{"compound": "TiO2", "space_group": "P6222", "method": "SevenNet-0 (machine-learned potential)", "V/N [Å3/atom]": 20.1, "experimental value": "TiO2 (P42/mnm): volume = 10.41 Å³/atom (diffraction)"}
{"compound": "Ga₆PN₅", "space_group": "P31m", "method": "GFN1-xTB (tight binding)", "V/N [Å3/atom]": 14.4}
{"compound": "SnSiO₄", "space_group": "C2", "system": "+1.6% uniaxial strain along [010]", "method": "SevenNet-0 (machine-learned potential)", "V/N [Å3/atom]": 19.2}
{"compound": "rock-salt CdSe", "system": "started as Pmmn", "method": "r²SCAN+D3(BJ)", "V/N [Å3/atom]": 22.5, "experimental value": "CdSe (P63mc): volume = 28.05 Å³/atom (diffraction)"}
{"compound": "In₃GaSe₄", "space_group": "Pm", "method": "r²SCAN+D3(BJ)", "V/N [Å3/atom]": 28.2}
{"compound": "Ge₂BiSb₃Te₈", "space_group": "Cm", "system": "-2.4% uniaxial strain along [100]", "method": "PBEsol", "V/N [Å3/atom]": 31.5}
{"compound": "Na₄SiO₄", "space_group": "P1̄", "system": "-2% uniaxial strain along [010]", "method": "PBE", "V/N [Å3/atom]": 13.2, "experimental value": "unstrained Na4SiO4 (P-1): volume = 12.71 Å³/atom (diffraction)"}
{"compound": "Ba₂TiRuO₆", "space_group": "P4/mmm", "system": "-2% biaxial strain in the (001) plane", "method": "PBEsol", "V/N [Å3/atom]": 12.2}